HSE06 predicts that tetradymite-type Sb2SeTe2 has a calculated E_g of 0.2 eV. In the lab, Sb2SeTe2 (R-3m) shows a band gap of 0.34 eV (296 K, optical transmission). G0W0 with spin-orbit coupling gives LiLuTeS (P3m1) a calculated E_g of 2.9 eV. HSE06 gives ordered BeTe0.5Se0.5 (No. 115) a calculated E_g of 2.6 eV. HSE06 gives GeRb2S3 (No. 12) a calculated E_g of 3.4 eV. r2SCANh gives Ba2O10RbTa3 (No. 123) a calculated E_g of 3.3 eV. HSE06 gives Zn4Ge2O7(O3) (Imm2) a calculated E_g of 3.6 eV. r2SCAN0 predicts that HfO4Si (No. 141) has a calculated E_g of 8.5 eV. In experiments on HfO4Si (amorphous), the band gap is 6.0 eV. DD-r2SCANH with spin-orbit coupling predicts that AlCdCuTe3 (No. 8) has a calculated E_g of 1.5 eV. HSE06 gives O11Sr4V4 (No. 6) a calculated E_g of 1.3 eV. r2SCAN0 predicts that ordered Sr0.8Ca0.2O (No. 12) has a calculated E_g of 5.9 eV. r2SCAN gives Mo3Ti5 (No. 12) a calculated E_g of 0.0 eV. In experiments on Ti0.625Mo0.375 (alloy, bcc, Im-3m), the band gap is 0 eV (a metal, no gap). HSE06 gives Mg3O6W (No. 148) a calculated E_g of 4.8 eV. r2SCAN predicts that Cd2InSr (No. 38) has a calculated E_g of 0.0 eV. DD-r2SCANH with spin-orbit coupling predicts that Sc2Se4Zn spinel has a calculated E_g of 1.1 eV. In the lab, it shows a band gap of 1.35 eV (powder, diffuse reflectance). HSE06 gives Na2ZnGeO4 (Pc) a calculated E_g of 4.5 eV. GW (G0W0 from r2SCAN) predicts that Au2S3 (No. 43) (start: r²SCAN) has a calculated E_g of 2.0 eV. HSE06 predicts that HLaPdSi (No. 129) has a calculated E_g of 0.0 eV. HSE06 predicts that polar orthorhombic O2Zr has a calculated E_g of 5.5 eV. In experiments on O2Zr (phase not stated), the band gap is 5.8 eV (indirect). HSE06 gives Li5PSe4Cl2 (Amm2) a calculated E_g of 2.4 eV. HSE06 gives jacobsite (Fe2MnO4) a calculated E_g of 1.3 eV. Measurements on Fe2MnO4 (Fd-3m) find an optical gap of 1.5 eV (nanostructure, 6 nm, diffuse reflectance). r2SCAN+rVV10 gives Mg3Pd4Bi (Im-3m) a calculated E_g of 0.0 eV. HSE06 gives ordered Ta0.5Nb0.5O2 (No. 109) a calculated E_g of 0.8 eV. r2SCAN gives LaPt2Al2 (P4/nmm) (no spin) a calculated E_g of 0.0 eV. HSE06 gives Cu2SiTe3 (No. 9) a calculated E_g of 1.0 eV. HSE06 predicts that GeO12S3Zn (No. 161) has a calculated E_g of 4.9 eV. HSE06 gives HgNa2O2 (No. 139) a calculated E_g of 3.0 eV. HSE06 predicts that P3RbZn4 (No. 123) has a calculated E_g of 1.0 eV. PBE0 gives F7KSnZr (No. 62) a calculated E_g of 6.5 eV. HSE06 gives InScTe3 (No. 160) a calculated E_g of 1.2 eV. HSE06 gives OsTe2Th3 (No. 63) (no spin) a calculated E_g of 0.0 eV. LDA gives shandite Rh3S2Sn2 (No. 166) a calculated E_g of 0.0 eV. DD-RSH-CAM with spin-orbit coupling gives Ge(SeO4)2 (C2/c) a calculated E_g of 7.2 eV.